Calculated properties

Task: estimate the DFT (r2SCAN) result for Mg2Si2AsP3 (space group C2).
Answer: formation energy per atom -0.50 eV atom⁻¹

Q: What does DFT-PBEsol give for CsKCd2SPo2 (space group Cm)?
A: The formation energy per atom is -0.70 eV atom⁻¹.

Task: estimate the AM05 result for NbAl5 intermetallic (space group P6322) (remark: doubtful: it includes the strain energy of another functional's geometry).
Answer: formation energy per atom -0.21 eV atom⁻¹

Q: What does TM give for Ta2CuCS2 (space group P3m1)?
A: The formation energy per atom is -0.77 eV atom⁻¹.

Task: estimate the PET-MAD-S 1.6 (machine-learned potential) result for SnSi2Ge2 (space group Cm).
Answer: formation energy per atom 0.07 eV atom⁻¹

Task: estimate the MS0 result for Fe3Cu3Sb2As (space group P-6) (remark: not the ground state; doubtful: it includes the strain energy of another functional's geometry).
Answer: formation energy per atom 0.13 eV atom⁻¹

Task: estimate the DFT (r2SCAN) result for RhTi3 intermetallic (space group Pm-3m).
Answer: formation energy per atom -0.30 eV atom⁻¹

Q: What does SCAN+rVV10 give for YTaO4 (yttrium tantalum oxide) (space group I-4m2)?
A: The formation energy per atom is -3.52 eV atom⁻¹.
In the lab, YTaO4 (M' monoclinic, P2/c) shows a formation enthalpy of -2067 kJ/mol, or -3.571 eV/atom (powder, 298 K, oxide melt solution calorimetry with literature oxide enthalpies).

Q: What does PET-OMat-S (machine-learned potential) give for Sr2ZnCd3Al2Si2 (space group C2)?
A: The formation energy per atom is -0.25 eV atom⁻¹.

Q: What does hybrid DFT (HSE06) give for Ba2CuZnGa2 (space group P-6m2) (remark: doubtful: it includes the strain energy of another functional's geometry)?
A: The formation energy per atom is -0.24 eV atom⁻¹.

Task: estimate the TPSS result for Sr4As2HBr (space group R-3m).
Answer: formation energy per atom -1.28 eV atom⁻¹

Task: estimate the PET-OMAD-S (machine-learned potential) result for SrCaSn4Se6 (strontium calcium tin selenide) (space group C2/m).
Answer: formation energy per atom -0.97 eV atom⁻¹

Q: What does rSCAN give for Ru2Pt intermetallic (space group P-6m2) (remark: doubtful: it includes the strain energy of another functional's geometry)?
A: The formation energy per atom is 0.05 eV atom⁻¹.

Task: estimate the SCAN+rVV10 result for Cd4Te3S (space group P-43m).
Answer: formation energy per atom -0.50 eV atom⁻¹

Q: What does PET-OMat-S (machine-learned potential) give for TaVMn intermetallic (space group Imma)?
A: The formation energy per atom is -0.27 eV atom⁻¹.

Task: estimate the DFT (r2SCAN) result for Ti2ZnSi (space group P4/mmm).
Answer: formation energy per atom -0.41 eV atom⁻¹

Task: estimate the DFT (r2SCAN) result for Hf2Ru (space group P4/mmm).
Answer: formation energy per atom -0.53 eV atom⁻¹

Q: What does DFT-PBEsol give for La2Fe2MnRhSi4 (space group C222)?
A: The formation energy per atom is -0.74 eV atom⁻¹.

Task: estimate the vdW-DF-C09 result for Mo4Rh intermetallic (space group R-3m) (remark: doubtful: it includes the strain energy of another functional's geometry).
Answer: formation energy per atom 0.10 eV atom⁻¹

Task: estimate the hybrid DFT (HSE06) result for TaW2MoP4 (tantalum tungsten molybdenum phosphide) (space group C2) (remark: doubtful: it includes the strain energy of another functional's geometry).
Answer: formation energy per atom -0.67 eV atom⁻¹

Q: What does r2SCAN+rVV10 give for HfTiMnRu (space group P4mm)?
A: The formation energy per atom is -0.46 eV atom⁻¹.

Task: estimate the AM05 result for SnGe2SiO8 (space group P-4) (remark: doubtful: it includes the strain energy of another functional's geometry).
Answer: formation energy per atom -1.78 eV atom⁻¹

Q: What does r2SCAN+rVV10 give for SnVTe4 (space group P-6m2)?
A: The formation energy per atom is -0.14 eV atom⁻¹.

Q: What does hybrid DFT (HSE06) give for La6Zn4AlIn intermetallic (space group I4/mmm) (remark: doubtful: it includes the strain energy of another functional's geometry)?
A: The formation energy per atom is -0.39 eV atom⁻¹.